Calculations on a (110) slab of NiMoO$_{4}$ [#63] (14.1 Å film) with optB88-vdW (remark: doubtful) yield a VBM depth below vacuum of 5.24 eV.

Calculations on substitutional Ag on the Si site (site 1 of 2) in 4H-SiC (6.25% Ag) with DFT-PBEsol yield a largest on-site spin moment of 0.159 Bohr magnetons.

Calculations on substitutional Mo on the Al site (12-fold site) in ε-Fe$_{5}$Al$_{8}$ (1 in 16) with DFT-r2SCAN yield an electronic DOS in a window of about ±0.4 eV centered on the Fermi energy of 0.487 states/eV per atom, a spin polarisation of the electronic states near the Fermi level of -39.86 % and a largest on-site spin moment of 2.428 Bohr magnetons.

With MS1, we obtain for D03 Mn$_{3}$Si a net magnetic moment μ of 0.75 μB per atom.

Calculations on Zr substituting for Cr in A15 Cr3Rh [Pm-3n] (1 in 24) with DFT-r2SCAN (remark: doubtful) yield an electronic DOS in a window of about ±0.4 eV centered on the Fermi energy of 0.916 states/eV per atom, a spin polarisation of the electronic states near the Fermi level of 3.34 %, a total magnetization of the cell of 3.593 Bohr magnetons and a largest on-site spin moment of 2.977 Bohr magnetons.

Calculations on BaLaTe$_{2}$ [#166] with MACE-MPA-0 (machine-learned potential) (remark: without LO-TO splitting) yield a highest optical phonon frequency at Γ of 116 cm^-1.

Calculations on a neutral vacant Au site in Mg$_{2}$AuAg [#123] (32-atom cell, from the pure elements) with DFT-r2SCAN yield a formation energy E$_{f}$ of 1.36 eV.

With mTASK, we obtain for a (100) slab of HfWS$_{4}$ [#4] (11.3 Å film) a VBM depth below vacuum of 4.67 eV.

With DFT-r2SCAN, we obtain for substitutional Sb on the Pb site (6-fold site) in Pd$_{3}$Pb$_{2}$Se$_{2}$ [#166] (1 in 8) a ΔE$_{sub}$ of 0.60 eV.

With DFT-r2SCAN, we obtain for SrCaW$_{2}$O$_{8}$ [#3] a ΔH$_{f}$ of -2.83 eV atom⁻¹.

With DFT-HSE06, we obtain for Sn$_{3}$InGe$_{11}$C$_{3}$ [#1] (close pair) (remark: doubtful: it includes the strain energy of another functional's geometry) a defect–defect interaction energy (negative if attractive) of -0.359 eV.

Calculations on a (110) film of Fe5WSi4 (about 8 Å thick (on the ordered crystal's own axes), with Co for the outermost Fe) with DFT-PBEsol yield an electronic DOS in a window of about ±0.2 eV centered on the Fermi energy of 0.619 states/eV per atom.

With HLE16, we obtain for a (110) slab of HgZnSe$_{2}$ [#122] (6.3 Å film) a calculated bandgap energy of 2.03 eV.

With PET-MAD-S 1.6 (machine-learned potential), we obtain for Nb$_{3}$Ge [#63] an elastic Debye temperature θ$_{D}$ of 276.4 K. In the lab, Nb3Ge (Pm-3n) shows a Debye temperature of 302 K (calorimetric, low-temperature specific heat).

With DFT-r2SCAN, we obtain for substitutional Al on the Fe site in Ni$_{3}$Fe [#194] (1 in 6) a ΔE$_{sub}$ of -1.01 eV.

With DFT-r2SCAN, we obtain for a neutral vacant Au site in AuCu$_{3}$ [#139] (32-atom cell) an avg. 1NN radial relaxation around the defect (+ outward, − inward) of -0.079 angstrom and a displacement d$_{max}$ of the most displaced host atom of 0.081 angstrom.

With DFT-PBEsol, we obtain for MnFe$_{2}$Co$_{2}$ [#12] (remark: doubtful) a V/N of 10.3 Å³/atom.

With vdW-DF-cx, we obtain for Ti2Ir2NiCuGa2 [P-4m2] an electronic DOS in a window of about ±0.4 eV centered on the Fermi energy of 0.726 states/eV per atom.

Calculations on the (001) surface of NbMn4P2 [P42/mnm] (9.0 Å film) with r2SCAN+rVV10 (remark: doubtful: it includes the strain energy of another functional's geometry) yield a surface energy of 3.18 J/m².

With DFT-r2SCAN, we obtain for Al substituting for Zn in ZnN6 [P1] (1 in 4) (remark: doubtful: the cells may differ in a second way, such as a distortion that only some of them made, so their differences needn't come from the stated change) an a of 4.992 angstrom, a length of lattice vector b of 6.235 angstrom, a cell length c of 7.202 angstrom, an average nearest-neighbor distance at the 4-coordinate dopant site of 1.924 angstrom and a volume change per atom of -4.942 %.

With MACE-MPA-0 (machine-learned potential), we obtain for CaTiS$_{3}$ [#140] a V/N of 20.5 Å³/atom.

Calculations on the neutral Te self-interstitial in La$_{8}$P$_{3}$NTe$_{4}$ [#166] (32-atom cell, from the pure elements) with DFT-HSE06 (remark: doubtful: it includes the strain energy of another functional's geometry) yield a formation energy E$_{f}$ of -1.60 eV.

With DFT-r2SCAN, we obtain for a neutral O vacancy (2-fold site) in CaP2O4H4 [C2/c] (44-atom cell, from the pure elements) (remark: doubtful: it includes the strain energy of another functional's geometry) a formation energy E$_{f}$ of 4.25 eV.

Calculations on RbNa$_{2}$SbO$_{4}$ [#121] with DFT-PBEsol yield an elastic modulus C$_{33}$ of 38.88 GPa, an elastic modulus C$_{44}$ of 18.50 GPa, a VRH Poisson's ratio of 0.293, a longitudinal acoustic velocity (polycrystalline average) of 4.045 km s⁻¹, a polycrystalline shear wave velocity of 2.190 km s⁻¹ and an elastic Debye temperature θ$_{D}$ of 283.1 K.

With DFT-r2SCAN, we obtain for Nb substituting for Mo (next to 12 Al) in WMo3Cu2Al10 [Cmmm] (1 in 6) an electronic DOS in a window of about ±0.4 eV centered on the Fermi energy of 0.192 states/eV per atom.

With r2SCAN+D3(BJ), we obtain for the (110) surface of ScRuIn [I4mm] (9.5 Å film) a calculated bandgap energy of 0.00 eV.

With DFT-PBEsol, we obtain for a (100) slab of Ca$_{3}$Ir$_{4}$Sn$_{4}$ [#217] (8.0 Å film) a surface energy of 1.42 J/m².

Calculations on a neutral vacant P site in MnMoP$_{2}$ [#194] (32-atom cell, from the pure elements) with PET-OMat-S (machine-learned potential) yield a formation energy E$_{f}$ of 2.45 eV.

Calculations on a two-dimensional structure of Ag$_{2}$HfCl$_{6}$ [#162] (4 layers) with mTASK yield a calculated min. direct gap of 3.847 eV.

With EAM (force field), we obtain for Mg$_{6}$AgAl [#139] (remark: doubtful: it relaxed to a cell whose proportions differ from the given one's by over 8%) a bulk modulus B$_{0}$ of 43 GPa.

Calculations on TaWMoSi$_{6}$ [#107] with DFT-PBEsol yield an electronic DOS in a window of about ±0.2 eV centered on the Fermi energy of 0.199 states/eV per atom, a Hill shear modulus of 177.4 GPa, a Hill-averaged Young's modulus of 417.1 GPa, an elastic modulus C$_{11}$ of 365.0 GPa, an elastic modulus C$_{12}$ of 147.7 GPa and an elastic modulus C$_{13}$ of 101.3 GPa.

With mTASK, we obtain for a (100) slab of ScAuAg [#129] (3.5 Å film) an E$_{vac}$ − E$_{F}$ of 3.29 eV.